DFT results

When RhIn3 (P42/mnm) is measured, a = 6.983, c = 7.111 Å (single crystal, single-crystal XRD). Within r2SCAN, RhIn3 (P42/mnm) is found to have a lattice constant a of 7.038 Å, a lattice constant c of 7.188 Å, a density of 8.345 g/cm³, a mean distance to the nearest neighbour of 2.662 Å, a shortest distance from In to its first shell of neighbours of 2.659 Å and a longest distance from In to its first shell of neighbours of 2.778 Å.
Within r2SCAN, Mg5VO6 (C2/m) is found to have an energy of formation of -2.89 eV per atom.